triclinic HfS7Se3Sn4 [P1], tellurium-on-selenium substitution (site 1 of 3), 1 of 6 replaced by PET-OMat-S+D3(BJ) (machine-learned potential) → ΔE_sub 0.56 eV
tetragonal indium telluride (In2Te5) [I4/m] by PET-OMat-S (machine-learned potential) → average volume per atom 36.9 Å³ per atom; vs expt.: In2Te5 (C2/c): volume = 35.19 Å³/atom (diffraction)
Fe5ZnO8 [F-43m], neutral Fe vacancy (4-fold site), 28-atom cell, from the pure elements by DFT (PBEsol) (remark: doubtful) → formation energy 1.91 eV
monoclinic hafnium zirconium titanium oxide (HfZrTi2O8) [P2], tantalum-on-titanium substitution (site 2 of 2), 1 of 4 replaced by r2SCAN meta-GGA → total spin magnetic moment of the cell 1 μ_B, maximum atom-resolved spin moment 0.376 μ_B
triclinic Ni-Al compound NiAl7 [P-1] by DFT-LDA → D(E) averaged from about 0.4 eV below to about 0.4 eV above E_F 0.419 states/eV per atom
hexagonal La-Ni-Zn compound LaNiZn [P-62m], (10-10) face, film thickness 6.3 Å by DFT-LDA → D(E) averaged from about 0.2 eV below to about 0.2 eV above E_F 0.909 states/eV per atom
W2Ag [P-3m1], (11-20) surface, 4.6 Å film by EAM (force field) → surface energy σ 1.60 J m-2
InGaS2 [R3m] by DFT-LDA → m_e* 0.14 mₑ
trigonal ordered In0.25Ga0.75Se [P3m1], lead-on-gallium substitution (site 3 of 3), 1 of 12 replaced by PBE+D3(BJ) → length of lattice vector a 3.883 angstrom, lattice constant c 16.06 angstrom, ⟨d⟩ from the doped site to its 4 NNs 2.771 angstrom, relative change in mean atomic volume 2.267 %
cubic Y-Hg compound YHg [Pm-3m] by DFT (PBEsol) → D(E) averaged from about 0.2 eV below to about 0.2 eV above E_F 1.173 states/eV per atom, mean Fermi speed 3.191 10⁵ m/s
K6CTe [C2/m] by PBE+D3(BJ) → D(E) averaged from about 0.4 eV below to about 0.4 eV above E_F 0.615 states/eV per atom
trigonal MoSSe [P-3m1], nanosheet, 2-layer stack by HSE06@PBE → EA 4.24 eV
monoclinic Ca-Ga compound Ca3Ga8 [C2/m], lead-on-gallium substitution (site 2 of 4), 1 of 24 replaced by DFT (PBEsol) → ΔE_sub 0.71 eV
monoclinic ordered Sn0.5Si0.5O2 [Pc], neutral oxygen interstitial, 24-site supercell, all Δμ = 0 relative to the elemental phases by r2SCAN meta-GGA → formation energy 1.43 eV
monoclinic tungsten molybdenum vanadium sulfide (WMoVS6) [Cm], nanosheet, 2-layer stack by vdW-DF-cx → E_vac − E_F 5.84 eV
rhombohedral Bi2Se3 [R-3m], arsenic-on-selenium substitution (3-fold site), 8.33% As substitution by PBE+D3(BJ) → length of lattice vector a 4.123 angstrom, lattice constant c 28.16 angstrom, ⟨d⟩ from the doped site to its 3 NNs 2.840 angstrom, relative change in mean atomic volume -1.654 %
WMo2C3 [P-6m2], (11-20) surface, 8.6 Å film by DFT-LDA → D(E) averaged from about 0.2 eV below to about 0.2 eV above E_F 0.421 states/eV per atom
monoclinic Fe-Mo-Ni compound FeMo2Ni2 [C2/m] by PET-OMat-S (machine-learned potential) (remark: not the ground state) → formation energy 0.01 eV per atom
wurtzite FH4N by revPBE → computed maximum bandgap in the neighbourhood of the Fermi energy 6.096 eV, computed energy gap between occupied and unoccupied states 6.096 eV
monoclinic ordered Hf0.5Zr0.5Si [P21/m], (010) face, film thickness 7.6 Å by DFT (PBE) → surface energy σ 1.82 J m-2
cubic AsO3Rb [Pm-3m] by DFT-LDA → D(E) averaged from about 0.4 eV below to about 0.4 eV above E_F 0.327 states/eV per atom, modulus of rigidity (Hill average) 121.3 GPa, E_Hill 277.9 GPa, elastic modulus C11 266.4 GPa, elastic modulus C12 62.76 GPa, elastic modulus C44 136.3 GPa
fluorite-type H2Ti, (110) face, film thickness 13.9 Å by DFT (PBEsol) → surface energy σ 1.91 J m-2
orthorhombic molybdenum carbide (Mo2C) [Pbcn], (010) face, film thickness 12.1 Å by optB88-vdW (remark: doubtful: it includes the strain energy of another functional's geometry) → surface energy σ 3.17 J m-2
α-HO2Sc, neutral scandium-site vacancy, supercell of 32 atoms by DFT (PBE) → total spin magnetic moment of the cell 3 μ_B, maximum atom-resolved spin moment 0.236 μ_B
C14 Ni3SiW2 by r2SCAN meta-GGA (remark: doubtful: it includes the strain energy of another functional's geometry) → formation energy -0.29 eV per atom
O2V(R), (100) face, film thickness 6.8 Å by RPBE → D(E) averaged from about 0.2 eV below to about 0.2 eV above E_F 0.381 states/eV per atom, spin polarization ratio near the Fermi energy 98.91 %, maximum atom-resolved spin moment 1.462 μ_B
trigonal CGeSi2 [P3m1], gallium-on-silicon substitution (next to 4 C), 6.25% Ga substitution by GFN1-xTB (tight binding) → D(E) averaged from about 0.4 eV below to about 0.4 eV above E_F 0.087 states/eV per atom
orthorhombic AsMg3P [Pmm2] by PBE0 → computed bandgap energy 2.58 eV
cubic Mg-Lu-Li compound MgLuLi2 [Fm-3m], (110) face, film thickness 10.0 Å by WC → E_vac − E_F 2.75 eV
wurtzite ILi, (10-10) face, film thickness 4.0 Å by DFT (PBE) → IP 6.62 eV; vs expt.: ILi (Fm-3m): ionisation energy = 7.3 eV (photoemission threshold)
rhombohedral cobalt copper silicide (CoCuSi4) [R-3m] by r2SCAN meta-GGA → D(E) averaged from about 0.4 eV below to about 0.4 eV above E_F 0.261 states/eV per atom
rhombohedral Pb5S3SeTe [R3m], (11-20) face, film thickness 6.4 Å by PET-OMat-S (machine-learned potential) → surface energy σ 0.41 J m-2